Calculated properties

Within DFT-LDA, Bi₃Te₂Se (P3m1, #156) (biaxial ε_∥ = -1%, (0001) plane) (remark: doubtful: the gap is so narrow that the bands may be crossed or inverted) is found to have a theoretical VBM–CBM gap of 0.07 eV.
Within DFT (PBEsol), Au₂In₃Sb (R3m, #160) (+2% biaxial strain parallel to (0001), zero out-of-plane strain) is found to have an electronic density of states near the Fermi level (within about 0.2 eV) of 0.384 states/eV per atom and a half-trace of the in-plane stress tensor (compression negative) of 2.882 GPa.
A sheet of BiSbSeTe2 was studied in DFT (PBE), where its enthalpy of formation equals -0.23 eV per atom.
Ta₂NbN₃ (P6̄, #174) was studied in DFT-LDA, where its volume per atom equals 11.0 A^3/atom.
fluorite-type AuGa₂ was studied in DFT (PBE), where its volume per atom equals 19.9 A^3/atom. In the lab, AuGa2 (Fm-3m) shows a volume of 18.57 Å³/atom (diffraction).
Sr₂HfSnO₆ (P4/mmm, #123) (initial symmetry P4mm) was studied in DFT (PBEsol), where its ΔE relative to P4/mmm equals 0.00 meV atom⁻¹.
Ho₄CrAs₉ (C2/m, #12) was studied in DFT (PBE), where its lattice parameter a equals 21.92 Å, its b equals 3.786 Å, its length of lattice vector c equals 14.32 Å and its angle between the a and c axes of the conventional cell equals 98.30 degrees.
Within rSCAN, SiO₂ (P6₂22, #180) is found to have a theoretical smallest direct gap of 6.361 eV. As measured, SiO2 (P42/mnm) has an optical gap of 8.75 eV (single crystal, 290 K, optical absorption threshold).
KLiBi₂O₆ (R32, #155) (lattice fixed to that of KLiNb₂O₆) was studied in DFT (PBE), where its theoretical smallest direct gap equals 0.646 eV.
NbZrSi₂O₈ (Amm2, #38) (at a pressure of 1.5 GPa) was studied in DFT (PBE), where its volume per atom equals 11.3 A^3/atom.
Ga₃AlB₂N₆ (Cm, #8) was studied in DFT-LDA, where its theoretical smallest direct gap equals 1.685 eV.
Ca₄CBr₄ (I4/mmm, #139) (lattice fixed to that of Ca₄CCl₄) was studied in DFT (PBEsol), where its theoretical smallest direct gap equals 0.466 eV.
Ta₂Nb₂V₃N₇ (C2/m, #12) (biaxial ε_∥ = +2.4%, (001) plane) was studied in DFT (r2SCAN), where its longest N bond length in the first coordination shell equals 2.430 Å and its out-of-plane strain ε_⊥ for the (001) orientation equals -2.466 %.
Within GFN1-xTB (tight binding), GeSi5N8 (Pm) (-1.6% biaxial strain in the (001) plane) is found to have a theoretical VBM–CBM gap of 4.01 eV.
gamma-TaNO (biaxial ε_∥ = -1.6%, (001) plane) was studied in rSCAN, where its theoretical VBM–CBM gap equals 2.61 eV. Measurements on unstrained TaNO (C2/m) find an optical gap of 2.15 eV (roughly, at an unstated temperature).
Within PBE+D3(BJ), Sn₄S₆TeSe (Pm, #6) is found to have an electronic density of states near the Fermi level (within about 0.4 eV) of 0.118 states/eV per atom.
Within PET-MAD-S 1.6 (machine-learned potential), LuNi₂Si₂ (I4/mmm, #139) (-3% biaxial strain parallel to (001), zero out-of-plane strain) is found to have an elastic strain energy of 24.22 meV atom⁻¹ and a half-trace of the in-plane stress tensor (compression negative) of -9.697 GPa.
Within DFT (r2SCAN), BaSrHf2O6 (P4/mmm) (+0.5% uniaxial strain along [001]) is found to have an elastic strain energy of 0.308 meV atom⁻¹ and a uniaxial tensile stress (negative in compression) of 1.603 GPa.
Al₂AsSb (P3m1, #156) was studied in PET-MAD-S 1.6 (machine-learned potential) (remark: without LO-TO splitting), where its ω_max(Γ) equals 351 cm⁻¹.
A sheet of Ge2SSe (+2% uniaxial strain in its plane, at right angles to a shortest lattice vector) was studied in DFT (PBE), where its lowest zone-center optical phonon frequency (negative if imaginary) equals 72.37 cm⁻¹.
HfSi3CGe3 (Pmm2) was studied in DFT (PBEsol), where its crystallographic density D_x equals 5.257 g/cc, its average nearest-neighbor distance equals 2.183 Å, its lattice parameter a equals 3.876 Å, its b equals 7.182 Å, its length of lattice vector c equals 5.591 Å and its ⟨d⟩ from the Hf site to its 4 NNs equals 2.420 Å.
Within GLLB-SC, rhombohedral AgBiSe2 (R-3m) (+1.6% biaxial strain in the (10-10) plane) is found to have a theoretical smallest direct gap of 1.414 eV.
zinc-blende AlN (ε_[001] = +1%, uniaxial) was studied in CHGNet 0.3.0+D3(BJ) (machine-learned potential), where its elastic strain energy equals 0.458 meV atom⁻¹ and its uniaxial tensile stress (negative in compression) equals 1.091 GPa.
Within PET-OMat-S (machine-learned potential), VNbCN (P3m1, #156) is found to have an enthalpy of formation of -0.71 eV per atom.
Within PET-OMat-S (machine-learned potential), InGaAlP₃ (P3m1, #156) (biaxial ε_∥ = +1%, (0001) plane) is found to have an elastic strain energy of 2.116 meV atom⁻¹ and a half-trace of the in-plane stress tensor (compression negative) of 1.475 GPa.
Within PBE+SOC, In₂GaP₃ (Imm2, #44) is found to have a harmonic mean of the directional hole effective masses of 0.175 m_0.
Within DFT (PBEsol), K2Si4O9 (P-1) (-1.6% uniaxial strain along [100]) is found to have a theoretical smallest direct gap of 4.668 eV.
Within PET-OMAD-S+D3(BJ) (machine-learned potential), In₄SeS₃ (P1, #1) (biaxial ε_∥ = +1.5%, (001) plane) is found to have a volume per atom of 22.4 A^3/atom.
Within DFT (PBE), NiAs-type SnCu (P6₃/mmc, #194) is found to have a volume per atom of 19.4 A^3/atom. When it is measured, the volume is 19.33 Å³/atom (diffraction).
Within PBE0, Hg₆SSe₅ (Cm, #8) is found to have a theoretical smallest direct gap of 0.415 eV.
Within DFT (r2SCAN), Ge₇Si (P3m1, #156) is found to have a bulk modulus B of 75 GPa.
VCo₂PtSi₂ (P2₁/m, #11) was studied in SevenNet-l3i5 (machine-learned potential), where its enthalpy of formation equals -0.60 eV per atom.